Q: What does r2SCAN+U give for alpha-lead orthovanadate?
A: The compression modulus is 38 GPa.

Q: What does DFT (r2SCAN) give for germanium monoselenide in C2/m, No. 12?
A: The theoretical E_P at the smallest direct gap is 0.01 eV.

Task: estimate the DFT (r2SCAN) result for ordered PdI1.5Br0.5 in P21, No. 4.
Answer: mean atomic volume 34.8 A^3/atom

Q: What does r2SCAN+U give for NiO4Si in P-3m1, No. 164?
A: The ΔE_f is -1.87 eV per atom.

Task: estimate the PBEsol, with HSE06's band energies result for alpha-silver aluminum oxide (carriers: electrons).
Answer: percentage of n-type resistivity due to acoustic-phonon scattering, rounded to the nearest 5% 20 % and DOS effective mass m*_d of electrons with HSE06 band energies 0.66 m0

Q: What does hybrid DFT (HSE06) give for ordered KAs0.5P0.5 in P212121, No. 19?
A: The magnetic moment per atom is 0.00 μ_B/atom.

Q: What does r2SCAN+rVV10 give for the Mo2Tc (10-10) surface in P-3m1, No. 164?
A: The surface energy per unit area is 3.34 J/m^2.

Q: What does DFT (r2SCAN) give for the FLaP2Si (110) surface in Pca21, No. 29?
A: The valence band maximum below the vacuum level is 4.61 eV.

Task: estimate the r2SCAN+rVV10 result for the thionyl fluoride (012) surface in P21/c, No. 14.
Answer: surface energy per unit area 0.17 J/m^2

Q: What does r2SCAN+rVV10 give for Au3BS3 in P-3m1, No. 164?
A: The density is 6.40 g/cm3, the formation energy with respect to competing phases is 127 meV atom⁻¹ and the crystal binding energy relative to isolated atoms is 3.94 eV per atom.

Task: estimate the HSE06, with r2SCAN's spin-orbit correction result for ordered Hg0.8Zn0.2Br2 in R-3m, No. 166 (wavelength: 355, thickness: 2000, diameter: 50, bias: 3, gap: HSE06, bands: semilocal).
Answer: theoretical absorber energy bandgap (E_g) in the photodiode 2.63 eV

Task: estimate the DFT (r2SCAN) result for the hexagonal close-packed aluminum (10-11) surface.
Answer: surface energy per unit area 0.94 J/m^2
When Al (Fm-3m) is measured, the mean surface energy is 0.98 J/m².

Q: What does G₀W₀@r2SCAN give for baddeleyite-type NbON in P21/c (start: r²SCAN)?
A: The min. E_g^dir (G0W0, r2SCAN start) is 2.64 eV and the energy of the minimum direct gap above E_g in r²SCAN-based G₀W₀ is 0.17 eV.
As measured, NbON (P21/c) has a band gap of 2.1 eV (film).

Task: estimate the hybrid DFT (HSE06) result for AlC2NSi2 in P3m1, No. 156.
Answer: theoretical min. direct gap 3.07 eV

Q: What does G₀W₀@PBEsol give for Y2MgAu6 in I4/mmm (start: PBEsol)?
A: The τ_e at 2 eV (G₀W₀, PBEsol starting point) is 9.6 fs, the electron λ_inel (2 eV, G₀W₀ on PBEsol) is 4.2 nm, the hole lifetime at 2 eV (G0W0 on PBEsol) is 11.2 fs, the hot-hole inelastic scattering length at 2 eV by G0W0 starting from PBEsol is 5.3 nm and the electron λ_inel (5 eV, G₀W₀ on PBEsol) is 0.9 nm.

Q: What does HSE06+D3 give for S14Sn3W4 in P312, No. 149 (ISPIN = 1)?
A: The theoretical min. direct gap is 1.57 eV and the density is 6.14 g/cm3.

Task: estimate the DFT (r2SCAN) result for BaIr2P2 in P3221.
Answer: magnetic moment per atom 0.00 μ_B/atom

Q: What does r2SCAN0 give for Cs4Al2O4(O2) in C2?
A: The mean atomic volume is 21.2 A^3/atom.

Task: estimate the phonons alone in r2SCAN, at 300 K result for Ga2Sc in Imma, No. 74 (spin-orbit: if heavy).
Answer: phonon-limited electrical resistivity at 300 K (r2SCAN, including any spin-orbit correction) 26.26 μΩ-cm and electron MFP at 300 K (r²SCAN, incl. SOC correction if any) 5.6 nm

Task: estimate the hybrid DFT (HSE06) result for eulytine (bismuth orthosilicate).
Answer: theoretical E_g 5.35 eV
Experiment gives it an optical gap of 4.35 eV (single crystal, transmission cut-off wavelength).

Task: estimate the rev-vdW-DF2 result for Sb8Te9 in P-3m1, No. 164.
Answer: mean atomic volume 32.8 A^3/atom
In experiments on Sb8Te9 (R-3m), the volume is 31.85 Å³/atom (293 K, diffraction).

Task: estimate the a thermal average over PBEsol's bands (fitted to HSE06's, with spin-orbit coupling) result for CdBe3Se4 in I-42m (carriers: holes).
Answer: hole conductivity effective mass (HSE06 bands) 0.552 m0

Task: estimate the DFT (r2SCAN) result for the (311) surface of ScOs2Ga in Fm-3m.
Answer: electron work function 3.33 eV

Task: estimate the DFT (r2SCAN) result for Zr2TiGeO8 in I-42m.
Answer: compression modulus 235 GPa